Q: What does r²SCAN give for CsCl-type PdLi?
A: The electron-phonon coupling constant λ is 0.115 and the electronic mean free path at T = 300 K is 41.97 nm.

Experiment gives LuVO4 (I41/amd) a volume of 12.80 Å³/atom (298 K, diffraction).
Task: estimate the PET-OMAD-S (machine-learned potential) result for LuVO4 in P2/c.
Answer: atomic volume 10.9 Å³ per atom